First-principles data

Br4NpO2Rb2 [C2/m, monoclinic] / r2SCAN+U / sizes of spin moments (with spin-orbit coupling, Np) 0.75 μB
AlCu2MnSe4 [I-42m, tetragonal] / r2SCAN meta-GGA / resistivity times mean free path along worst axis 45.0 ×10⁻¹⁶ Ω m² / spin polarisation of current 100 %
CaO6Pb2U [P21/c, monoclinic] / r2SCAN meta-GGA / hole mass (at 8° from c) 1.0 m_e / hole mass (at 8° from the normal to the bc plane) 1.2 m_e / hole mass (along b) 1.6 m_e
orthorhombic perovskite CoF3Na / r2SCAN+U / Neel temperature 77 K / mean field temperature 109 K / Curie Weiss temperature -113 K / magnon bandwidth 19 meV / fastest magnon speed 7.3 km/s / slowest magnon speed 5.8 km/s [measured: Néel temperature 74 K, Curie-Weiss temperature -207 K]
CZr3 [Immm, orthorhombic] / r2SCAN meta-GGA / reflectance (450 nm) 47 % / reflectance (550 nm) 45 % / reflectance (633 nm) 47 % / reflectance (650 nm) 47 %
MgO8Pb2Te [Cmmm, orthorhombic] / r2SCAN shifted to the HSE06 gap / computed onset above band gap 0.56 eV / onset of direct absorption at 10 per μm 3.23 eV / direct absorption at 589 nm 1.7 per μm / efficiency of an ideal solar cell 0.5 μm thick by direct absorption 15.1 %
N6Na3TaU2 [C2/m, monoclinic] / r2SCAN shifted to the HSE06 gap / refractive index at long wavelengths 2.51 / electronic permittivity 6.28 / refractive index at 589 nm 2.66 / birefringence at long wavelengths 0.542 / birefringence at 589 nm 0.645 / onset of direct absorption at 1 per μm 2.67 eV
SeSnTe2 [Cmcm, orthorhombic], Mössbauer signal from 119Sn nuclei / r2SCAN+rVV10 / isomer shift against CaSnO3 or SnO2 (Sn) 3.39 mm/s / quadrupole splitting (Sn) 0.17 mm/s / field gradient Vzz (Sn) -2.10 ×10²¹ V/m² / field gradient's asymmetry (Sn) 0.04
Co6FeNi5 [Immm, orthorhombic] / r2SCAN meta-GGA / volume 11 Å³ per atom
Pd2Cu3Ag [P4/mmm] / r2SCAN meta-GGA / permittivity at 633 nm (ε1) -9.9 / permittivity at 633 nm (ε2) 16
UMo2O8 [Pban] / r2SCAN+U / field gradient Vzz (Mo) 17.8 ×10²¹ V/m² / field gradient's asymmetry (Mo) 0.17 / quadrupole coupling size (Mo) 9.44 MHz / highest NQR line (Mo) 2.82 MHz
Br8CsMn2Pd [P-1, triclinic] / HSE06 hybrid DFT / computed least direct gap 1.30 eV